compound & symmetry & case & functional & remark & result & expt. \\
\hline
Ga₂Ag₂S₃Te & C2, #5 & Sn(Ga) center, substituted fraction x = 1/8 & PBEsol & - & theoretical ε(lowest unoccupied) − ε(highest occupied) 0.000 eV & - \\
RuSrPF & P4/nmm, #129 & (100) face, 14.0 Å thick film & HSE06 & - & density of electronic states g(E) within roughly 0.2 eV on either side of the Fermi level 0.138 states/eV per atom & - \\
kaliochalcite (KH₃Cu₂S₂O₁₀) & - & - & r2SCAN & - & unit cell dimension a 8.964 angstrom; length of lattice vector b 6.246 angstrom; lattice constant c 7.708 angstrom & a = 8.955, b = 6.265, c = 7.628 Å (diffraction, on the paper's own axes) \\
TiMnSc₂O₆ & R3, #146 & Bi(Ti) center, substituted fraction x = 1/4 & r2SCAN+rVV10 & - & total magnetic moment per cell 19 μB; maximum atom-resolved spin moment 4.192 μB & - \\
Pt8Ga & I4/mmm & (100) surface, 8.3 Å film & HSE06 & doubtful: it includes the strain energy of another functional's geometry & surface energy σ 2.12 J/m2 & - \\
MoV₁₀ & C2/m, #12 & (100) face, 5.3 Å thick film & r2SCAN+D3(BJ)-ATM & - & density of electronic states g(E) within roughly 0.2 eV on either side of the Fermi level 1.355 states/eV per atom & - \\
Nb5Cr4Al & P4/mmm & - & r2SCAN & - & unit cell dimension a 3.130 angstrom; lattice constant c 15.45 angstrom & - \\
In₃YMg₂ & Cmmm, #65 & (100) face, 9.0 Å thick film & PBEsol & - & surface energy σ 0.90 J/m2 & - \\
AlCo₂Si₂ & P3̄m1, #164 & - & r2SCAN & - & density of electronic states g(E) within roughly 0.4 eV on either side of the Fermi level 0.318 states/eV per atom & - \\
Al₅GaP₃As₃ & Pmm2, #25 & neutral V(P) center (site 2 of 3), 24-atom supercell, elemental reference states & SevenNet-l3i5 (machine-learned potential) & - & formation energy E_f 3.98 eV & - \\
Ga₂VO₄ & Imma, #74 & neutral v(Ga) center (4-fold site), 28-atom host supercell & PBEsol & - & total magnetic moment per cell 0.001 μB & - \\
BiBaS₂F & P4/nmm, #129 & (100) face, 10.3 Å thick film & vdW-DF3-opt1 & - & valence band maximum below the vacuum level 4.68 eV & - \\
SnSc₈SiGe₂S₄ & C2/m, #12 & - & PBEsol & - & mean atomic volume 19.1 Å³ per atom & - \\
Au₂Ni₄Si₇ & C2/m, #12 & - & PBEsol & - & mean atomic volume 13.7 Å³ per atom & - \\
AuPt₈ & I4/mmm, #139 & - & TASK & - & density of electronic states g(E) within roughly 0.4 eV on either side of the Fermi level 1.374 states/eV per atom & - \\
SrSi2-type barium silicide & - & - & rSCAN & - & theoretical ε(lowest unoccupied) − ε(highest occupied) 0.120 eV & - \\
TiHf₃Se₈ & P2/m, #10 & As(Se) center (site 3 of 4), 6.25% As-doped & r2SCAN+D3(BJ) & - & density of electronic states g(E) within roughly 0.4 eV on either side of the Fermi level 0.199 states/eV per atom & - \\
ZnBa₂O₃ & C2/c, #15 & Si(O) center (site 1 of 4), substituted fraction x = 1/12 & r2SCAN+D3(BJ)-ATM & - & theoretical maximum bandgap in the neighbourhood of the Fermi energy 1.242 eV; theoretical ε(lowest unoccupied) − ε(highest occupied) 1.242 eV & - \\
LaMg₄Sr₃ & P4/mmm, #123 & - & PBEsol & - & density of electronic states g(E) within roughly 0.4 eV on either side of the Fermi level 0.925 states/eV per atom & - \\
LaIrPdGa2 & P4/nmm & (100) surface, 6.4 Å film & PBEsol & doubtful & density of electronic states g(E) within roughly 0.2 eV on either side of the Fermi level 0.534 states/eV per atom & - \\
SnSTe & C2 & - & r2SCAN & - & unit cell dimension a 13.26 angstrom; length of lattice vector b 7.833 angstrom; lattice constant c 7.851 angstrom & - \\
GaAlIn₆As₂Sb₆ & Cm, #8 & - & r2SCAN & - & formation energy referenced to the R3m phases of In₃GaAsSb₃ and In₃AlAsSb₃ 0.507 meV atom⁻¹ & - \\
AuNiPdMn & I4̄m2, #119 & - & vdW-DF2 & - & density of electronic states g(E) within roughly 0.4 eV on either side of the Fermi level 0.874 states/eV per atom; maximum atom-resolved spin moment 3.830 μB & - \\
Ti2MoGe6 & C222 & (001) surface, 13.4 Å film & PBEsol & - & surface energy σ 1.71 J/m2 & - \\